Calculations on Al2 As3 Ga4 P3 (Pm, #6) (+3.6% uniaxial strain along [100], other dimensions held) with LDA yield a hole mass (harmonic mean over directions) of 0.142 m_e.
Calculations on Ag1 O6 Sc1 Sr2 (Fm-3m, #225) with HSE06 yield a calculated smallest direct gap of 1.861 eV.
Calculations on Cd3SbBr3 (Pm) (on the lattice of Cd3SbI3) with PBEsol yield an elastic Debye temperature of 120.1 K.
Calculations on Al1 Cl1 Se1 (Pmmn, #59) with HSE06+D3 yield a calculated smallest direct gap of 2.333 eV and a median energy of the optical transitions of 8.052 eV.
With RS-DDH, we obtain for At2 Ge1 (P6_3mc, #186) a calculated band gap of 1.73 eV.
Calculations on Zn2SSe (P3m1) with PBEsol yield a volume of 20.8 Å³ per atom.
Calculations on Ga6 In1 N7 (R3m, #160) (-1% uniaxial strain along [1-100]) with r2SCAN yield a mean electron effective mass of 0.15 electron masses.
With PET-MAD-S 1.6 (machine-learned potential), we obtain for F6 K2 La1 Na1 (I4/m, #87) a volume of 17.6 Å³ per atom.
With r²SCAN+D3(BJ), we obtain for Ta4ReSe10 (Cm) a formation energy of -0.85 eV per atom.
Calculations on C5 N4 (R3c, #161) with r²SCAN+rVV10 yield an onset of strong absorption (10 per μm) of 6.351 eV, a reflectance at 589 nm of 7.940 %, a refractive index at 589 nm of 1.785, an extinction coefficient at 589 nm of 0.000, a refractive index at 193 nm of 2.757 and an extinction coefficient at 193 nm of 0.204.
With r2SCAN, we obtain for Cl4 Cr1 Li2 (C2/m, #12) a largest spin moment on one atom of 3.744 μB.
With MACE-MPA-0 (machine-learned potential), we obtain for Nb1 O2 (I4_1/amd, #141) (+3% biaxial strain in the (001) plane, other dimensions held) an energy relative to the unstrained cell of 33.24 meV/atom and a mean in-plane stress, positive in tension of 12.19 GPa.
With HSE06, we obtain for Dy2 Mg1 S3 (P-3m1, #164) a calculated band gap of 0.00 eV.
Calculations on Cu2 Ga2 S1 Te3 (Pc, #7) (P1 order with 42% unlike pairs) with HSE06 yield a volume of 25.2 Å³ per atom.
Calculations on Ag1 Ir2 Mg6 (P-3m1, #164) with HSE06 yield a density of states within about 0.2 eV of the Fermi level of 0.366 states/eV per atom.
With HSE06+D3, we obtain for C3H12AlN (R3m, #160) a mean electron effective mass of 1.67 electron masses.
With HSE06, we obtain for PtZr3S6Se2 (R-3m) (+1.6% uniaxial strain along [0001]) a volume of 23.5 Å³ per atom.
Calculations on Cu3 In2 Sn3 (R-3m, #166) (on the lattice of Ag3In2Sn3) with PBEsol (remark: doubtful) yield a density of states within about 0.2 eV of the Fermi level of 0.362 states/eV per atom.
With r2SCAN, we obtain for Nb (Cccm, #66) a volume of 18.5 Å³ per atom. Experiment gives Nb (Im-3m) a volume of 18.56 Å³/atom (diffraction).
Calculations on Co5 Fe1 Li2 (I4/mmm, #139) with MS0 yield a calculated band gap of 0.00 eV.
With PBEsol+SOC, we obtain for Cu1 Fe1 Ta2 (P4/mmm, #123) (on the lattice of Hf2FeCu) a density of states within about 0.2 eV of the Fermi level of 0.804 states/eV per atom, a largest spin moment on one atom of 1.378 μB and a largest orbital moment on one atom, in size of 0.066 μB.
With PBEsol+SOC, we obtain for Ca1 La1 Se2 (P4/mmm, #123) a volume of 26.4 Å³ per atom.
With PET-OMAD-S (machine-learned potential), we obtain for Ag8 In5 Ni1 (Amm2, #38) (at 5 GPa) a volume of 17.1 Å³ per atom.
With sX-LDA, we obtain for A-type Y2O3 (P-3m1, #164) an elastic constant C33 of 207.7 GPa, an elastic constant C44 of 102.5 GPa, a Poisson's ratio (Hill average) of 0.342, a longitudinal speed of sound in a polycrystal of 6.632 km/s, a transverse speed of sound in a polycrystal of 3.250 km/s and an elastic Debye temperature of 464.7 K. When Y2O3 (Ia-3) is measured, the Poisson's ratio is 0.298 (293 K), the longitudinal speed of sound is 6.876 km/s (polycrystal, 99.99% dense, ultrasonic pulse-echo) and the transverse speed of sound is 3.67 km/s (polycrystal, 99.99% dense, ultrasonic pulse-echo). When Y2O3 (bixbyite, Ia-3) is measured, the Debye temperature is 460 K.